DFT results

crystal, symmetry, system, theory, remark, result, expt.
Au4MnY, -, "slab model of the (110) surface, about 8 Å thick, with Cu for the outermost Au", HSE06, -, total magnetic moment per atom 0.77 Bohr magnetons per atom, -
Ca3InGa, Cmcm, "(001) surface, 5.3 Å film", HSE06, doubtful: it includes the strain energy of another functional's geometry, surface energy per unit area 0.60 J/m², -
hexagonal PdTe, -, "(10-10)-oriented surface, 3.6 Å film", PET-MAD-S 1.6 (machine-learned potential), -, surface energy per unit area 0.35 J/m², -
Mo4WNb3, #123, "neutral vacancy on the molybdenum sublattice (14-fold site), 32-atom cell, from the pure elements", PET-OMat-S (machine-learned potential), -, formation energy 3.40 eV, -
Zn4Be2SSe5, #156, "neutral beryllium-on-zinc antisite defect (site 1 of 4), 48-atom cell", HSE06, -, calculated width of the largest electronic gap close to EF 2.945 eV; calculated occupied-unoccupied gap 2.945 eV, -
MgZn2P2, P-3m1, "(11-20) surface, 7.8 Å film", WC, -, calculated energy band gap 0.87 eV, -
SrPt2Si, P6222, "(11-20) surface, 7.2 Å film", HSE12s, -, calculated energy band gap 0.00 eV, -
RbCoBiCl6, P312, "(11-20) surface, 13.4 Å film", PBEsol, doubtful: the cell isn't fully relaxed, ionization potential (IP) 5.37 eV, -
Ni2CaO5, #59, -, r²SCAN+rVV10, -, density of states within about 0.4 eV of the Fermi energy 0.237 states/eV per atom; spin polarisation near the Fermi level 25.09 %; largest on-site spin moment 0.845 μ_B, -
CaSrBa2S4, #10, -, PBEsol, -, VRH shear modulus G 30.04 GPa; VRH-averaged elastic modulus E 75.29 GPa; ν_VRH 0.253, -
Al2S3, R-3, "neutral Li interstitial, 70-atom cell", TASK, -, calculated width of the largest electronic gap close to EF 3.615 eV; calculated occupied-unoccupied gap 0.000 eV, undoped Al2S3 (wurtzite): band gap 4.1 eV (298 K)
Zn2Ge2P3As, #5, -, PBEsol, -, hole effective mass (harmonic mean over directions) 0.170 mₑ; VRH shear modulus G 48.01 GPa; VRH-averaged elastic modulus E 120.1 GPa; highest zone-center phonon frequency of the computed cell 380.7 cm^-1; ν_VRH 0.251; longitudinal sound speed in the polycrystalline material 5.651 km s⁻¹, -
GeSiCSn, #25, "(0 1 0)-oriented surface, 13.2 Å film", BEEF-vdW, doubtful: it includes the strain energy of another functional's geometry, surface energy per unit area 0.99 J/m², -
ordered CdS0.4Se0.6, #5, "(1 0 0)-oriented surface, 18.9 Å film", LDA, -, E_vac − E_CBM 5.28 eV, -
PtPd3Au2, P4/mmm, -, LDA, -, density of states within about 0.4 eV of the Fermi energy 1.155 states/eV per atom, -
alpha′-InAg3, #221, "nickel substituting for silver, 16.7% Ni", HSE06, -, density of states within about 0.4 eV of the Fermi energy 0.291 states/eV per atom, -
Pt3CaB, #187, "neutral vacancy on the platinum sublattice, 30-atom cell", LDA, -, density of states within about 0.4 eV of the Fermi energy 0.241 states/eV per atom, -
Al3Zn2, #164, "(10-10)-oriented surface, 9.7 Å film", r2SCAN, -, surface energy per unit area 0.97 J/m², -
Sn2RhCo3Sc2, #69, -, HSE06, -, calculated energy band gap 0.00 eV, -
V2Ni3O8, #64, "nitrogen substituting for oxygen (site 2 of 3), 1 in 16", HSE06, -, calculated width of the largest electronic gap close to EF 1.290 eV; calculated occupied-unoccupied gap 1.212 eV; total spin moment per cell 11 μ_B; largest on-site spin moment 1.699 μ_B, "undoped V2Ni3O8 (Kagome staircase, Cmce): band gap 2.29 eV (single crystal, 300 K, optical absorption)"
Ni5Mn, #65, "(1 0 0)-oriented surface, 3.5 Å film", r2SCAN, -, surface energy per unit area 2.40 J/m², -
NiMnCuGeO6, #146, -, AM05, not the ground state, calculated energy band gap 0.00 eV, -
MgCa4Sr, -, "slab model of the (110) surface, about 8 Å thick (on the ordered crystal's own axes), with Cd for the outermost Ca", HSE06, -, workfunction 3.05 eV, -
PbO, #186, -, LDA, doubtful: it includes the strain energy of another functional's geometry, formation energy from the elements -1.25 eV per atom, PbO (β (yellow)): formation enthalpy -51.94 kcal/mol (298 K)
Cs2NiBrCl5, I4mm, "Se substituting for Br, 1 in 4", PBEsol, doubtful, substitution energy 1.80 eV, -
IrRuMnNb, #216, "(1 1 0)-oriented surface, 6.5 Å film", r2SCAN, -, total magnetic moment per atom 1.00 Bohr magnetons per atom, -
AlFe2B2, #127, "(1 0 1)-oriented surface, 8.8 Å film", PBEsol, -, workfunction 4.64 eV, -
Sc5Si2Te, #69, "neutral silicon-on-tellurium antisite defect, 32-atom cell", r2SCAN, -, density of states within about 0.4 eV of the Fermi energy 1.133 states/eV per atom, -
Ag7Au4, #187, "platinum substituting for gold (11-fold site), 1 in 16", PET-MAD-S 1.6 (machine-learned potential), -, substitution energy 0.08 eV, -
Ti4Pd4Zn, I4/mmm, "(001) surface, 3.8 Å film", HSE06, doubtful: it includes the strain energy of another functional's geometry, surface energy per unit area 1.81 J/m², -
ordered In0.5Ga0.5Sb, #26, "(1 1 0)-oriented surface, 3.9 Å film", HSE06, -, ionization potential (IP) 5.29 eV, -
SnGe2SiSe8, #81, -, WC, -, calculated width of the largest electronic gap close to EF 1.680 eV; calculated occupied-unoccupied gap 1.680 eV, -